In the lab, Tl2CdSnSe4 (I-42m) shows a band gap of 1.39 eV (optical).
Task: estimate the an optimally tuned hybrid with spin-orbit coupling result for tetragonal Tl2CdSnSe4 [I-42m] (structure relaxed with r2SCAN+rVV10).
Answer: calculated smallest direct band-gap energy E_g,dir 1.06 eV

Task: estimate the HISS result for Cu2SnS3 [Cc] (on the r2SCAN structure).
Answer: calculated smallest direct band-gap energy E_g,dir 1.02 eV

In the lab, LaAg (Pm-3m) shows a volume of 26.58 Å³/atom (diffraction).
Task: estimate the PET-OMATPES (a learned potential that was trained on r2SCAN), at its own relaxed structure and not DFT's result for CsCl-type LaAg [Pm-3m].
Answer: atomic volume 28 A^3/atom

Q: What does BLYP give for hexagonal Na2O2 (sodium peroxide) [P-62m]?
A: The calculated band-gap energy is 1.7 eV.

Q: What does SCAN give for dhcp La [P63/mmc]?
A: The magnetization M is 0.0 μB per atom.

Experiment gives TaB2 (P6/mmm) a shear modulus of 228 GPa (powder) and a Young's modulus of 551 GPa (powder).
Q: What does DFT (PBEsol) give for AlB2-type tantalum diboride?
A: The shear modulus of a randomly oriented polycrystal is 211 GPa, the isotropic Young's modulus is 520 GPa, the isotropic Poisson's ratio is 0.229, the elastic stiffness constant C11 is 626 GPa, the elastic stiffness constant C12 is 147 GPa and the elastic stiffness constant C13 is 216 GPa.

Q: What does r2SCANh give for 1T-platinum disulfide (remark: the highest polar mode's)?
A: The TO phonon frequency at Γ is 338 cm-1.

Q: What does BEEF-vdW give for ZrIr [Pm-3m]?
A: The enthalpy of formation is -0.8 eV per atom.

Experimentally, SnCl2 (Pnma) has a formation enthalpy of -325 kJ/mol (298 K).
Q: What does MACE-MPA-0 (a learned potential that was trained on PBE), at its own relaxed structure and not DFT's give for cotunnite-type stannous chloride [Pnma]?
A: The enthalpy of formation is -1.0 eV per atom.

In the lab, CsYHgSe3 (Cmcm) shows a band gap of 2.54 eV (single crystal, (001) face, single-crystal optical absorption).
Q: What does G0W0@r2SCAN give for CsYHgSe3 [Cmcm] (on the r2SCAN+rVV10 structure)?
A: The calculated smallest direct band-gap energy E_g,dir is 2.88 eV.

Experiment gives CeS (Fm-3m) a = 5.78 Å (NaCl type).
Q: What does DFT (PBEsol) give for B1 cerium monosulfide?
A: The lattice parameter along the a axis is 5.601 Å.

Task: estimate the rVV10 result for epsilon-tellurium tetraiodide.
Answer: atomic volume 42 A^3/atom

When CoCO3 (R-3c) is measured, the formation enthalpy is -713 kJ/mol (298 K).
Q: What does optB86b-vdW give for rhombohedral CoCO3 (cobalt carbonate) [R-3c]?
A: The enthalpy of formation is -1.2 eV per atom.

Q: What does DFT-LDA give for monoclinic NiSO4·H2O [C2/c]?
A: The calculated band-gap energy is 1.2 eV.

Q: What does rVV10 give for hexagonal Lu5Sn3 [P6_3/mcm]?
A: The atomic volume is 27 A^3/atom.

Experiment gives Cu2CdSnSe4 (I-42m) a = 5.834 Å (tetragonal).
Task: estimate the HSE06+D3 result for stannite copper cadmium tin selenide [I-42m].
Answer: lattice parameter along the a axis 5.790 Å and unit-cell parameter c 11.295 Å

Experiment gives Ba2ZnWO6 (Fm-3m) a volume of 13.37 Å³/atom (diffraction).
Q: What does r2SCAN meta-GGA give for double perovskite barium zinc tungstate?
A: The atomic volume is 14 A^3/atom.

When Ca3WO6 (P21/c) is measured, the formation enthalpy is -2933 kJ/mol (298 K).
Q: What does PBE0 give for Ca3WO6 [P21/c]?
A: The enthalpy of formation is -2.9 eV per atom.

Experiment gives CsI (Pm-3m) a highest zone-centre phonon of 63.7 cm⁻¹ (give or take 1.7).
Task: estimate the optB86b-vdW result for CsCl-type cesium iodide (remark: without LO-TO splitting).
Answer: maximum zone-center phonon frequency (no LO-TO splitting) 64 cm-1

Q: What does revPBE give for vacancy-ordered double perovskite cesium tin(IV) iodide (remark: without LO-TO splitting)?
A: The maximum zone-center phonon frequency (no LO-TO splitting) is 145 cm-1.

Measurements on CuZn (Pm-3m) find a C44 of 82.4 GPa (experiment).
Q: What does r2SCAN+rVV10 give for β-brass (CuZn)?
A: The elastic stiffness constant C33 is 154 GPa, the elastic stiffness constant C44 is 103 GPa and the elastic stiffness constant C66 is 103 GPa.

Q: What does r2SCAN+D4 give for orthorhombic LiEuPSe4 [Ama2] (remark: in its own antiferromagnetic order)?
A: The magnetization M is 0.0 μB per atom.

Q: What does revPBE give for Ba6Al4(B6O13)(B6O14)(BO3)2 [P-1]?
A: The lattice parameter along the a axis is 7.165 Å, the unit-cell edge length b is 14.281 Å, the unit-cell parameter c is 14.990 Å, the angle between the b and c axes is 87.11 °, the lattice parameter β is 88.86 ° and the unit cell angle ∠(a, b) is 84.38 °.

In the lab, OsSb2 (Pnnm) shows a band gap of 0.2 eV.
Q: What does DD-RSH-CAM with spin-orbit coupling give for marcasite-type osmium diantimonide (geometry optimized with r2SCAN)?
A: The calculated band-gap energy is 0.8 eV.